Simulation summary

[SG4] Cd2Si2PSbAs2 (C2): bulk elastic modulus = 67 GPa
[DFT-PBEsol] SrGe2Te3 (P-3m1), on the lattice of SrSn2Te3 (remark: doubtful): relative permittivity εr (electronic contribution, averaged over directions) = 18.47, polarization-averaged long-wavelength refractive index = 4.298
[r2SCAN+D4] ordered Mg0.25Hg0.75Te (P-43m): ΔH_mix relative to HgTe (F-43m) and MgTe (F-43m) = 12.69 meV/atom
[rSCAN] AgZrRuRh (F-43m): formation enthalpy = -0.18 eV atom⁻¹
[PET-OMAD-S (machine-learned potential)] CaCuPtSi2 (I-4m2), -1.2% biaxial strain in the (001) plane: atomic volume = 16.2 A^3/atom
[DFT (LDA)] YNi2Si2 (I4/mmm): atomic volume = 14.1 A^3/atom [measured: volume 14.97 Å³/atom (diffraction)]
[SevenNet-0 (machine-learned potential)] Zr2ZnC (P63/mmc): elastic stiffness c44 = 39.77 GPa, Poisson's ratio from the Hill-averaged bulk and shear moduli = 0.339
[PBEsol0+SOC] Mg2Si2PSb3 (C2): calculated minimum direct band gap = 1.816 eV, GH = 25.57 GPa, VRH Young's modulus = 66.83 GPa, Poisson's ratio from the Hill-averaged bulk and shear moduli = 0.307, longitudinal acoustic velocity (polycrystalline average) = 4.864 km/s, S-wave velocity of the polycrystalline material = 2.567 km/s
[DFT-r2SCAN] MgZnTe2 (R3m), +1.5% biaxial strain in the (0001) plane, other dimensions held: elastic strain energy = 4.116 meV/atom, half-trace of the in-plane stress tensor (compression negative) = 1.411 GPa
[DFT-HSE06] InSbO3 (R3m): calculated band gap Eg = 4.12 eV
[DFT-PBEsol] ordered Mg0.25Cd0.75Se (Cm): GH = 14.66 GPa, VRH Young's modulus = 40.13 GPa, frequency of the highest optical mode at Γ in the computed cell = 277.3 cm⁻¹, ΔH_mix relative to CdSe (P63mc) and MgSe (P63mc) = 2.619 meV/atom, Poisson's ratio from the Hill-averaged bulk and shear moduli = 0.368, longitudinal acoustic velocity (polycrystalline average) = 3.726 km/s
[DFT-HSE06] Mg2HgZn2Se5 (R3m), +1% uniaxial strain along [11-20]: calculated minimum direct band gap = 1.449 eV, elastic strain energy = 0.445 meV/atom, uniaxial stress (+ tensile, − compressive) = 0.553 GPa
[DFT-PBEsol] SnHfSiGeO7 (P1), -2.4% uniaxial strain along [001]: wavenumber of the lowest-lying optical phonon at the Brillouin zone centre (negative if imaginary) = 64.84 cm⁻¹, relative permittivity εr (electronic contribution, averaged over directions) = 4.332, polarization-averaged long-wavelength refractive index = 2.081
[DFT-PBEsol] K2PI5 (I4mm): atomic volume = 41.2 A^3/atom
[DFT (LDA)] delta-AuSn (P63/mmc): formation enthalpy = -0.23 eV atom⁻¹ [measured: formation enthalpy -0.158 eV/atom (hexagonal, 298 K)]
[PET-OMAD-S (machine-learned potential)] ZrTa2Si2 (P4/mbm): atomic volume = 16.3 A^3/atom